DFT results

crystal & space group & system & functional & result & measured \\
\hline
Mn4RuAu & P4/mmm, #123 & - & r²SCAN & magnetization M 0.00 μ_B/atom & - \\
Fe2O3 & Pnma & - & r²SCAN+U & calculated direct band gap 2.25 eV & Fe2O3 (corundum, R-3c): smallest direct gap = 2.58 eV (photoelectrochemical spectral response) \\
SrCdSiS4 & Ama2, #40 & - & r²SCAN+rVV10 & calculated energy band gap 3.20 eV & band gap = 3.61 eV (orthorhombic layered, powder, UV-vis-NIR diffuse reflectance) \\
BaCe2CoS5 & I4/mcm, #140 & - & r²SCAN & average volume per atom 23.4 Å³ per atom & volume = 23.47 Å³/atom (diffraction) \\
Ti7Rh2B10 & Cmmm & - & GGA-PBE & calculated energy band gap 0.00 eV & - \\
K3NiMn2O6 & C2/m, #12 & - & r²SCAN+U+rVV10 & calculated density 4.26 g/cm3 & - \\
MnFeMoO6 & I2_12_12_1, #24 & - & GGA-PBE & E_f -1.59 eV per atom & - \\
WNiIr2 & P4/mmm, #123 & - & r²SCAN & E_f -0.14 eV per atom & - \\
UNi2 & P63/mmc & - & r²SCAN & calculated density 13.86 g/cm3 & density = 13.46 g/cm³ (C14) \\
Cs2Se (cesium selenide) & Pbca, #61 & start: r²SCAN & G0W0 from r²SCAN & min. Eg^dir (G0W0, r2SCAN start) 3.55 eV; energy of the minimum direct gap above Eg in r²SCAN-based G₀W₀ 0.08 eV & - \\
Mn3Co2Si3 & P6_3/mcm, #193 & - & r²SCAN+rVV10 & magnetization M 1.29 μ_B/atom & - \\
2H-tin disulfide & - & - & r²SCAN & E_f -0.49 eV per atom & formation enthalpy = -153.6 kJ/mol (298 K) \\
LuYF6 & Fm-3m, #225 & - & r²SCAN & calculated density 3.92 g/cm3; formation energy with respect to competing phases 94 meV/atom; cohesion energy 6.06 eV per atom & - \\
AgS2 & Pnnm, #58 & - & GGA-PBE & E_f -0.01 eV per atom & - \\
AgCrF3 & P-1, #2 & - & r²SCAN+U & magnetization M 0.00 μ_B/atom & - \\
KNaSi8 & P2/m, #10 & - & r²SCAN+rVV10 & average volume per atom 23.9 Å³ per atom & - \\
Tl4AgInTe4 & I222, #23 & - & r²SCAN+rVV10 & average volume per atom 34.6 Å³ per atom & - \\
NaEuS2 & R-3m, #166 & - & r²SCAN & E_f -1.80 eV per atom & - \\
Ir2B3 & C2/m, #12 & - & r²SCAN & calculated density 13.74 g/cm3; formation energy with respect to competing phases 98 meV/atom; cohesion energy 6.67 eV per atom; DOS at the Fermi level 0.30 per eV per atom & - \\
Fe3CrO6 & Cmc21 & - & r²SCAN+U & calculated direct band gap 1.65 eV & - \\
Li6Ca2N & P4/mmm, #123 & - & r²SCAN+rVV10 & E_f -0.23 eV per atom & - \\
RbCuMn3S4 & Ima2, #46 & - & GGA-PBE & calculated density 3.32 g/cm3; formation energy with respect to competing phases -28 meV/atom; cohesion energy 3.89 eV per atom & - \\
TiMn2Co4Si & P4/mmm & - & r²SCAN & magnetization M 1.25 μ_B/atom & - \\
Ca2C3 & P2_1/c, #14 & - & HSE06 under pressure (with r²SCAN's cells and pressures) & volume deformation potential aV of the HSE06 gap -0.12 eV; HSE06 volume deformation potential of the minimum direct band gap 0.28 eV & - \\
beta1-NiZn & P4/mmm & (201) surface, no spin & r²SCAN & surface formation energy 1.93 J/m2 & - \\
LiNiVO4 (lithium nickel vanadate) & Imma, #74 & - & r²SCAN+U & calculated density 4.36 g/cm3; formation energy with respect to competing phases -8 meV/atom & LiNiVO4 (spinel, Fd-3m): density = 4.328 g/cm³ (X-ray density) \\
Heusler ErPd2Sn & - & - & GGA-PBE & calculated density 10.73 g/cm3; formation energy with respect to competing phases -30 meV/atom; DOS at the Fermi level 0.47 per eV per atom & - \\
BaAl2Se4 & I422 & gap: HSE06, wavelength: 589, thickness: 500 & r²SCAN+rVV10 & calculated Kane energy EP of the lowest direct interband transition 0.00 eV & - \\
KSnSb & P6_3mc, #186 & - & r²SCAN with spin-orbit coupling & bandgap computed using r2SCAN with SOC 0.38 eV & band gap = 0.54 eV (powder, diffuse reflectance) \\
Ra2Fe2O5 & I4/mmm, #139 & - & r²SCAN & calculated density 7.83 g/cm3; cohesion energy 5.10 eV per atom & - \\
Zr6Al2O & Fm-3m, #225 & - & r²SCAN & calculated density 5.92 g/cm3; cohesion energy 5.78 eV per atom; DOS at the Fermi level 0.16 per eV per atom & - \\
Ca3MoAs3 & R-3, #148 & - & r²SCAN & E_f -1.03 eV per atom & - \\